At the HSEsol level, 1:2 ordered perovskite Ba$_3$MgTa$_2$O$_9$ shows a calculated band gap of 4.9 eV. Experiment gives CaZn2N2 (P-3m1) a band gap of 1.98 eV (trigonal, isostructural to CaMg2N2, ceramic, 10 K, photoluminescence). According to HSE06 hybrid DFT, CaZn2N2 in P-3m1 has a calculated band gap of 1.9 eV. According to r2SCANh, Rb$_2$AgVS$_4$ in Fddd, no. 70 (geometry: r2SCAN-rVV10) has a calculated band gap of 2.2 eV. According to PBE+D3, AlO(OH) in Pmn2$_1$, no. 31 has a calculated band gap of 5.9 eV. According to an optimally tuned hybrid with spin-orbit coupling, NaBaP$_3$O$_9$ in P2$_1$2$_1$2$_1$, no. 19 (structure from r2SCAN relaxation) has a calculated band gap of 9.7 eV. As measured, AgInTe2 (I-42d) has a band gap of 0.93 eV. At the LC-ωPBE level, AgInTe2 in I-42d (on the r2SCAN+rVV10 structure) shows a calculated band gap of 5.2 eV. According to HSE06, corrected for spin-orbit coupling, TiNiSb in F-43m has a calculated band gap of 0.0 eV. As measured, LiSrAl3N4 (P-1) has a band gap of 4.7 eV. According to B3LYP, LiSrAl$_3$N$_4$ in P$\bar{1}$, no. 2 has a calculated band gap of 4.7 eV. According to r2SCAN0, Ba$_3$NiSb$_2$O$_9$ in P6$_3$mc, no. 186 has a calculated band gap of 3.9 eV. In experiments on Cs2AgBiCl6 (Fm-3m), the band gap is 2.77 eV (cubic double perovskite, powder, optical absorption). According to HSE06 hybrid DFT, Cs$_2$AgBiCl$_6$ double perovskite in Fm$\bar{3}$m, no. 225 has a calculated band gap of 3.0 eV. As measured, CuFeS2 (I-42d) has a band gap of 0.53 eV. At the r2SCAN meta-GGA level, chalcopyrite CuFeS$_2$ shows a calculated band gap of 0.5 eV. Experimentally, SnCl2 (Pnma) has a band gap of 3.9 eV. At the rVV10 level, PbCl2-type SnCl$_2$ shows a calculated band gap of 3.0 eV. Measurements on Cu3SbSe3 (Pnma) find a band gap of 0.95 eV (powder, 295 K, optical absorption edge). According to PBE0, bytízite (Cu$_3$SbSe$_3$) has a calculated band gap of 2.2 eV. According to r2SCANh, rutile-type FeF$_2$ has a calculated band gap of 2.9 eV. At the mBJ level, Ba$_3$Ho$_2$P$_4$S$_{16}$ in Pbcn, no. 60 (structure from r2SCAN relaxation) (remark: 4f levels left out) shows a calculated band gap of 3.1 eV. Experiment gives ZrW2O8 (P213) a band gap of 4.0 eV (powder). According to PBE0, alpha-ZrW$_2$O$_8$ (structure from r2SCAN relaxation) has a calculated band gap of 6.0 eV. According to DFT-LDA, Cd$_4$P$_2$I$_3$ in Pbca, no. 61 has a calculated band gap of 1.6 eV. As measured, FeCr2O4 (Fddd) has a band gap of 2.5 eV (single crystal, 10 K, optical conductivity onset from reflectivity). According to rev-vdW-DF2, FeCr$_2$O$_4$ in Fd$\bar{3}$m, no. 227 has a calculated band gap of 0.0 eV. At the r2SCANh level, BaEr2ZnO5 in Pnma (remark: 4f levels left out) shows a calculated band gap of 4.5 eV. According to HSE06+D3, α-P$_4$S$_3$ in Pnma, no. 62 has a calculated band gap of 3.2 eV. In the lab, SrPbO3 (Pnma) shows a band gap of 1.76 eV (optical). According to revTPSS, orthorhombic SrPbO3 in Pnma has a calculated band gap of 0.8 eV. In the lab, CsBr (Pm-3m) shows a band gap of 7.3 eV. According to G₀W₀@r2SCAN, CsCl-type CsBr in Pm$\bar{3}$m, no. 221 (geometry: r2SCAN-rVV10) has a calculated band gap of 7.4 eV. At the QSGW level, K2AgVS4 in Fddd (on the r2SCAN+rVV10 structure) shows a calculated band gap of 2.9 eV. Experimentally, Dy2O3 (Ia-3) has a band gap of 4.8 eV. According to r2SCAN meta-GGA, Dy$_2$O$_3$ in Ia$\bar{3}$, no. 206 (remark: 4f levels left out) has a calculated band gap of 4.5 eV. Experiment gives HgCl2 (Pnma) a band gap of 4.4 eV. At the optB88-vdW level, HgCl$_2$ in Pnma, no. 62 shows a calculated band gap of 2.6 eV. According to CAM-B3LYP, Ag$_7$AsS$_6$ in P2$_1$3, no. 198 (structure from r2SCAN relaxation) has a calculated band gap of 4.2 eV. According to r2SCAN0, CsNO$_3$ in P3$_1$, no. 144 has a calculated band gap of 6.8 eV. According to BLYP, CeMoO$_4$Cl in Pc, no. 7 has a calculated band gap of 0.2 eV. Measurements on Na6Si3OS8 (monoclinic) find a band gap of 3.57 eV. According to revPBE, Na$_6$Si$_3$OS$_8$ in P2$_1$/c, no. 14 has a calculated band gap of 3.4 eV. In experiments on RuP2 (Pnnm), the optical gap is 0.8 eV (300 K, direct). At the HSE06 with spin-orbit coupling level, marcasite RuP$_2$ (structure from r2SCAN relaxation) shows a calculated band gap of 1.1 eV. At the mTASK level, CsTmZnTe3 in Cmcm (on the r2SCAN+rVV10 structure) (remark: 4f levels left out) shows a calculated band gap of 2.6 eV. Experimentally, InSb2S4Cl (C2/m) has a band gap of 1.8 eV (UV-vis diffuse reflectance). At the r2SCAN meta-GGA level, InSb$_2$S$_4$Cl in C2/m, no. 12 shows a calculated band gap of 1.8 eV.